DFT results

When the zinc indium oxide Zn2In2O5 (P6_3/mmc) is calculated with MACE-MPA-0 (machine-learned potential), the V/N is 13.5 Å³ per atom.
When Ca2MnB2O6 (P2_1/c) is calculated with PBE+U, the V/N is 12.2 Å³ per atom.
As measured, Rh (Fm-3m) has a volume of 13.75 Å³/atom (diffraction). When fcc metallic rhodium is calculated with PBEsol, the V/N is 13.5 Å³ per atom.
In the lab, unstrained NiTe2 (P-3m1) shows a volume of 22.94 Å³/atom (diffraction). We ran LDA on CdI2-type nickel ditelluride (-2% axial strain in the [0001] direction) and found that its V/N is 21.2 Å³ per atom.
When unstrained NiSi (Pnma) is measured, the volume is 12.15 Å³/atom (diffraction). When nickel monosilicide (Pmmn) (+2.4% axial strain in the [010] direction) is calculated with rev-vdW-DF2 (remark: doubtful: it relaxed to a cell whose proportions differ from the given one's by over 8%), the V/N is 11.7 Å³ per atom.
When the K-Sr-Bi compound K5Sr2Bi3 (I4/mmm) is calculated with MACE-MPA-0 (machine-learned potential), the V/N is 44.8 Å³ per atom.
When the magnesium aluminum nitride Mg3Al2N4 (C2/c) is calculated with PBE, the V/N is 11.1 Å³ per atom.
We ran PBE on YAl3Te4 (I422) and found that its V/N is 26.8 Å³ per atom.
When ordered Sn0.2Si0.3Ge0.5 (R3m) (+0.75% axial strain in the [0001] direction) is calculated with PBE, the V/N is 25.2 Å³ per atom.
We ran PBE on the zirconium nickel zinc germanide Zr2Ni2ZnGe (Amm2) (-1% axial strain in the [010] direction) and found that its V/N is 15.4 Å³ per atom.
When Sc2InN3 (I4/mmm) is calculated with PBE, the V/N is 12.1 Å³ per atom.
We ran PBEsol on half-Heusler lithium zinc arsenide (F-43m) and found that its V/N is 17.0 Å³ per atom.
When W3ReS4Se4 (P3m1) (external pressure of 4 GPa) is calculated with PBE+D3(BJ), the V/N is 17.4 Å³ per atom.
We ran MACE-MPA-0 (machine-learned potential) on ordered Zr0.5Ti0.5O2 (Cmmm) and found that its V/N is 12.0 Å³ per atom.
As measured, BeSiN2 (Pna21) has a volume of 8.36 Å³/atom (diffraction). We ran PBEsol on orthorhombic beryllium silicon nitride and found that its V/N is 8.3 Å³ per atom.
Measurements on BN (F-43m) find a volume of 5.91 Å³/atom (diffraction). We ran PET-OMat-S (machine-learned potential) on w-boron nitride and found that its V/N is 6.0 Å³ per atom.
We ran PET-MAD-S 1.6 (machine-learned potential) on ordered Ta0.5Nb0.5N (P-6) (biaxially strained by +1.5% in the (0001) plane) and found that its V/N is 11.8 Å³ per atom.
Measurements on unstrained SiC (6-layer polytype, P63mc) find a volume of 10.36 Å³/atom (diffraction). When moissanite-6H (silicon carbide) (+1.5% axial strain in the [0001] direction) is calculated with PBEsol, the V/N is 10.5 Å³ per atom.
When the indium gallium phosphide In2GaP3 (P3m1) is calculated with PBEsol, the V/N is 23.6 Å³ per atom.
As measured, FeSe2 (Pnnm) has a volume of 16.51 Å³/atom (148 K, diffraction). We ran PBEsol on marcasite-type iron diselenide and found that its V/N is 15.9 Å³ per atom.
We ran PBEsol on Ir2GeSi2 (I4/mmm) and found that its V/N is 15.8 Å³ per atom.
We ran GFN1-xTB (tight binding) on In3P2As (I-4m2) (-1.6% biaxial strain in the (100) plane) and found that its V/N is 26.6 Å³ per atom.
We ran PET-MAD-S 1.6 (machine-learned potential) on the vanadium molybdenum phosphide VMo3P4 (Pmm2) (+3% axial strain in the [001] direction) and found that its V/N is 14.4 Å³ per atom.
When NbSbBr (P3m1) is calculated with PBE+D3(BJ), the V/N is 23.0 Å³ per atom.
When the Fe-Pt-Ni compound Fe3Pt2Ni3 (P4mm) is calculated with EAM (force field), the V/N is 11.6 Å³ per atom.
We ran PBE on Fe3Au (Pm-3m) and found that its V/N is 13.6 Å³ per atom.
In experiments on Nb3Ge (Pm-3n), the volume is 17.25 Å³/atom (diffraction). We ran r²SCAN on A15 Nb3Ge (Pm-3n) and found that its V/N is 17.0 Å³ per atom.
When Ga4Al2N3As3 (P3m1) (biaxially strained by -3% in the (0001) plane) is calculated with r²SCAN, the V/N is 15.7 Å³ per atom.
In experiments on unstrained VP2O7 (P21), the volume is 12.38 Å³/atom (diffraction). When VP2O7 (P2_1/c) (biaxially strained by -0.8% in the (001) plane) is calculated with PBEsol, the V/N is 12.9 Å³ per atom.
We ran PET-MAD-S 1.6 (machine-learned potential) on Cs2FBr (R-3m) and found that its V/N is 36.1 Å³ per atom.
As measured, ThNi2 (P6/mmm) has a volume of 17.47 Å³/atom (diffraction). We ran PBEsol on the Th-Ni compound ThNi2 (Fd-3m) and found that its V/N is 15.6 Å³ per atom.
In experiments on HfO2 (P21/c), the volume is 11.53 Å³/atom (diffraction). When HfO2 (P42/nmc) is calculated with AM05, the V/N is 10.9 Å³ per atom.